- Fe2P in P-62m: r²SCAN+D4 magnetic moment 1.04 Bohr magnetons per atom [lab value: saturation moment per atom 0.98 μB (single crystal, 4.2 K, magnetization along the principal axes)]
- Sr2CuO2Br2 in I4/mmm: r²SCAN0 (remark: in its own antiferromagnetic order) magnetic moment 0.00 Bohr magnetons per atom
- FeB-type BMn: optB88-vdW magnetic moment 0.93 Bohr magnetons per atom [lab value: saturation moment per atom 0.96 μB]
- NbCo3 in P63mc: revPBE magnetic moment 0.67 Bohr magnetons per atom [lab value: NbCo3 (C15, Fd-3m): saturation moment per atom 0.128 μB]
- B2 GdRh: r²SCAN+D3 magnetic moment 3.48 Bohr magnetons per atom [lab value: GdRh (phase not stated): saturation moment per atom 3.3 μB (4.2 K)]
- hexagonal Al5Co2 in P6_3/mmc: r²SCAN+D4 magnetic moment 0.00 Bohr magnetons per atom
- TaNi3 in P21/m: LAK magnetic moment 0.00 Bohr magnetons per atom
- skutterudite LaOs4Sb12: rVV10 magnetic moment 0.00 Bohr magnetons per atom